DFT-r2SCAN gives calcite CaCO3 (R-3c, #167) (under biaxial strain of +0.75% in the (10-10) plane) a lattice strain perpendicular to the (10-10) planes of -0.707 %.
r2SCAN+D4 gives LiBiS2 (R-3m, #166) a calculated electronic band gap of 1.74 eV.
MACE-MPA-0 (machine-learned potential) predicts that FeRu2In (R-3m, #166) has an arithmetic mean of the Voigt and Reuss shear moduli of 75.70 GPa, a Young's modulus (Voigt–Reuss–Hill average) of 200.0 GPa, a maximum zone-centre phonon frequency ω_max of the modelled cell of 220.2 cm-1, a polycrystalline Poisson's ratio ν (Hill average) of 0.321, a longitudinal acoustic velocity (polycrystalline average) of 5.308 km s⁻¹ and a vt (polycrystal) of 2.726 km s⁻¹.
DFT-r2SCAN gives TiNb4 (C2/m, #12) an a-axis lattice constant of 13.82 Å, a b-axis lattice constant of 4.611 Å, a cell length c of 2.829 Å, a theoretical density of 7.821 g/cm3, a mean NN distance of 2.809 Å and a lattice parameter β (conventional cell) of 98.86 deg.
DFT (LDA) gives CdSn2I6 (C2/m, #12) an orientationally averaged effective hole mass (harmonic average) of 0.706 mₑ.
RPA@r2SCAN predicts that Ti2VMo2 (R-3m, #166) has a formation energy of -0.06 eV/atom.
DFT-HSE06 predicts that BaSr2TiSn2O9 (P3m1) has an orientationally averaged effective hole mass (harmonic average) of 1.064 mₑ, an arithmetic mean of the Voigt and Reuss shear moduli of 104.5 GPa, a Young's modulus (Voigt–Reuss–Hill average) of 260.9 GPa, a maximum zone-centre phonon frequency ω_max of the modelled cell of 818.3 cm-1, a polycrystalline Poisson's ratio ν (Hill average) of 0.248 and a longitudinal acoustic velocity (polycrystalline average) of 7.040 km s⁻¹.
DFT-PBEsol gives YNiHgSi2 (I-4m2, #119) a density of states within about 0.2 eV of the Fermi energy of 0.243 states/eV per atom.
DFT-r2SCAN gives SrAuO2 (P4/mmm) (remark: without LO-TO splitting) a highest-frequency Γ mode without LO–TO splitting of 549 cm-1.
DFT-r2SCAN predicts that Al3Ni2 (Immm, #71) (under biaxial strain of -2% in the (100) plane) has an a-axis lattice constant of 2.857 Å, a b-axis lattice constant of 3.560 Å, a cell length c of 12.53 Å, a theoretical density of 5.169 g/cm3, a mean NN distance of 2.379 Å and a minimum first-shell distance around Al of 2.376 Å. In experiments on unstrained Al3Ni2 (P-3m1), the density is 4.787 g/cm³ (X-ray).
DFT (LDA) predicts that MgIn2SeS3 (P1) has an orientationally averaged effective hole mass (harmonic average) of 0.391 mₑ and an enthalpy of mixing ΔH_mix from the I-4 end members MgIn2Se4 and MgIn2S4 of 1.816 meV/atom.
DFT-HSE06 gives LaYPt2 (Amm2) (+1.6% biaxial strain in the (001) plane) (remark: without LO-TO splitting) a highest-frequency Γ mode without LO–TO splitting of 153 cm-1.
r2SCAN-L predicts that Ca4Co (Pm-3m, #221) has a V/N of 33.3 Å3/atom.
DFT-HSE06 predicts that Sn8PbSi (I-4, #82) (in the unit cell of Sn8GeSi) has a density of states within about 0.2 eV of the Fermi energy of 0.008 states/eV per atom.
PET-OMat-S (machine-learned potential) gives Na2LiRhH6 (P-3m1, #164) a V/N of 11.7 Å3/atom.
DSH predicts that SrCaPBr (R3m) has a calculated electronic band gap of 2.82 eV.
DFT-PBEsol predicts that Rb2BaPtO4 (I-4m2, #119) (in the unit cell of K2BaPtO4) has a minimum optical phonon frequency ω_min at the Γ point (imaginary modes negative) of 45.29 cm-1.
PBEsol+D3(BJ) predicts that CuAuCdSiTe4 (I-4, #82) has a formation energy of -0.03 eV/atom.
DFT (LDA) gives YAg2Si2 (I4/mmm, #139) a formation energy of -0.50 eV/atom.
r2SCAN+rVV10 predicts that TaAu5 (C2/m, #12) has a density of states within about 0.2 eV of the Fermi energy of 0.364 states/eV per atom.
rigid-ion Morse (force field) predicts that Mg5ZnO6 (P-3m1, #164) (under biaxial strain of +1.5% in the (0001) plane) has an E(ε) − E(0) of 4.496 meV/atom and an average in-plane normal stress (+ tensile, − compressive) of 4.958 GPa.
PET-OMat-S (machine-learned potential) gives Mg3Si2 (P4/mbm, #127) a formation energy of -0.05 eV/atom.
DFT (LDA) predicts that Cu2InGaTe4 (I-42m) has a V/N of 28.0 Å3/atom.
PBEsol+DMFT gives PtNi3Al4 (Cmmm, #65) a long-time d-shell moment in the paramagnet (maximum over sites) of 0.050 Bohr magnetons, a largest instantaneous d-electron local moment of 0.931 Bohr magnetons and a m*/m_band of 1.125.
PET-OMat-S (machine-learned potential) gives Hf3As4 (I-43d, #220) a B0 of 120 GPa.
DFT-r2SCAN gives vacancy-ordered double perovskite Rb2SnCl6 (Fm-3m) a minimum optical phonon frequency ω_min at the Γ point (imaginary modes negative) of 28.64 cm-1, an orientationally averaged electronic relative permittivity εr,∞ of 2.738, a zero-frequency electronic refractive index (directional average) of 1.655 and a refractive index difference ne − no of 0.000. When it is measured, the refractive index is 1.665 (powder, at 589 nm, grain immersion in white light).
DFT-PBEsol predicts that HgCu4 (I4/m, #87) (+2% uniaxial deformation along [110]) has a minimum optical phonon frequency ω_min at the Γ point (imaginary modes negative) of 105.6 cm-1.
r2SCAN+rVV10 gives Be3Zn2S5 (R3m) a V/N of 16.3 Å3/atom.
WC predicts that TaNi2Al (Fm-3m) (+1% biaxial strain in the (001) plane) (remark: without LO-TO splitting) has a highest-frequency Γ mode without LO–TO splitting of 316 cm-1.
PET-OMAD-S (machine-learned potential) predicts that RhAl (P4_2/mmc, #131) has a V/N of 13.9 Å3/atom.
DFT-HSE06 predicts that MgHfAu2 (Fm-3m, #225) has a formation energy of -0.57 eV/atom.
OFR2 predicts that Ni2AgIn (P4/mmm, #123) has a density of states within about 0.2 eV of the Fermi energy of 0.309 states/eV per atom.